formula & symmetry & case & method & remark & V/N [Å^3/atom] & experimental value \\
\hline
rhombohedral AlBiO$_{3}$ & R3m, rhombohedral & biaxial ε$_{∥}$ = +2.4%, (0001) plane & LDA & - & 11 & - \\
orthorhombic As$_{2}$In$_{3}$P & Imm2, orthorhombic & - & PET-OMat-S (machine-learned potential) & - & 29 & - \\
Hf5TiN6 & P4/mmm & - & MACE-MPA-0 (machine-learned potential) & - & 11 & - \\
monoclinic NbS$_{2}$Se$_{2}$W & Pm, monoclinic & uniaxially strained by -0.75% along [010] & GFN1-xTB (tight binding) & - & 17 & - \\
TlInNP & R3m & at 3 GPa & PBEsol & - & 20 & - \\
trigonal MoW$_{2}$ & P$\bar{3}$m1, trigonal & - & PET-MAD-S 1.6 (machine-learned potential) & - & 16 & - \\
δ-titanium hydride & Fm$\bar{3}$m, cubic & - & PET-MAD-S 1.6 (machine-learned potential) & - & 7 & volume 7.25 Å³/atom (diffraction) \\
ZnTe & F-43m & +3.6% biaxial strain in the (001) plane & Stillinger-Weber (force field) & - & 29 & unstrained ZnTe (F-43m): volume 28.22 Å³/atom (diffraction) \\
tetragonal Cu$_{2}$O$_{2}$Sr & I4$_{1}$/amd, tetragonal & biaxial ε$_{∥}$ = +3%, (001) plane & PET-OMat-S (machine-learned potential) & - & 16 & - \\
rhombohedral AgAlNi & R3m, rhombohedral & - & PBEsol & - & 14 & - \\
orthorhombic ordered WGe$_{0.2}$Si$_{1.8}$ & Imm2, orthorhombic & - & PET-OMAD-S (machine-learned potential) & - & 14 & - \\
rhombohedral BiIn$_{2}$Sb & R3m, rhombohedral & - & LDA & - & 35 & - \\
γ′-Co$_{3}$Ta & - & biaxial ε$_{∥}$ = +1.5%, (111) plane & CHGNet 0.3.0 (machine-learned potential) & - & 12 & unstrained Co3Ta (Pm-3m): volume 12.36 Å³/atom (diffraction) \\
rhombohedral ordered Sc$_{0.75}$In$_{0.25}$N & R$\bar{3}$m, rhombohedral & P = 20 GPa & PET-OMat-S (machine-learned potential) & - & 11 & - \\
α-vanadium pentoxide & - & P = 0.5 GPa & LDA & doubtful: it relaxed to a cell whose proportions differ from the given one's by over 8% & 12 & V2O5 (Pmmn) at ambient pressure: volume 12.91 Å³/atom (diffraction) \\
tetragonal NbO$_{6}$Sr$_{2}$Ti & P4/mmm, tetragonal & - & AM05 & - & 12 & - \\